Simulation summary

When PbSnSSe (11-20) (R3m, No. 160) (4.2 Å slab) is calculated with PET-OMAD-S (machine-learned potential), the surface energy is 0.23 J m-2.
When α-quartz GeO2 (0001) (P3221, No. 154) (11.4 Å slab) is calculated with r²SCAN (remark: doubtful: it includes the strain energy of another functional's geometry), the surface energy is 0.70 J m-2.
We ran HSE06+D3(BJ)-ATM on InGaZnO4 (R3m, No. 160) and found that its calculated direct band gap is 2.788 eV. In experiments on InGaZnO4 (R-3m), the band gap is 3.27 eV (powder, optical gap).
We ran GGA-PBE on CsScF4 (100) (I-4m2, No. 119) (12.2 Å slab) and found that its valence band maximum below the vacuum level is 7.74 eV.
We ran r²SCAN on ordered Hf0.75Zr0.25Al3 (Amm2, No. 38) (remark: doubtful) and found that its N(E) within ~0.4 eV of E_F is 0.233 states/eV per atom.
When ordered In0.8Ga0.2Bi (100) (I-4m2, No. 119) (7.2 Å slab) is calculated with GGA-PBE, the average nearest-neighbor distance ⟨d_NN⟩ is 2.913 angstrom, the slab thickness d between the centres of the outermost atoms is 5.398 angstrom and the minimum interatomic distance is 2.788 angstrom.
We ran r²SCAN on the (11-20) surface of wurtzite SiGe (P63mc) (3.9 Å film, hydrogen-capped) and found that its valence band maximum below the vacuum level is 5.69 eV.
We ran DFT-LDA on KLiTaNbO6 (F-43m, No. 216) (remark: doubtful: the cell and its end members may not have kept one structure) and found that its K2TaNbO6–Li2TaNbO6 mixing energy (Fm-3m endmembers as reference) is 2.713 meV per atom.
When an arsenic atom occupying a silicon lattice site in Zr5C3Si2 (C2/m, No. 12) (sublattice concentration 1/6) is calculated with r²SCAN, the N(E) within ~0.4 eV of E_F is 0.342 states/eV per atom.
When SbBr3 (C2/m, No. 12) is calculated with PBEsol0, the calculated energy gap is 3.50 eV.
We ran GGA-PBE on a neutral niobium vacancy (site 2 of 3) in TiNb3Al2C2 (P3m1, No. 156) (simulation box of 32 atoms) and found that its N(E) within ~0.4 eV of E_F is 0.354 states/eV per atom.
We ran PBE+D3(BJ) on Zn3Si2GeN6 (P31m, No. 157) and found that its calculated largest gap near E_F is 0.267 eV and its calculated highest occupied to lowest unoccupied eigenvalue gap is 0.061 eV.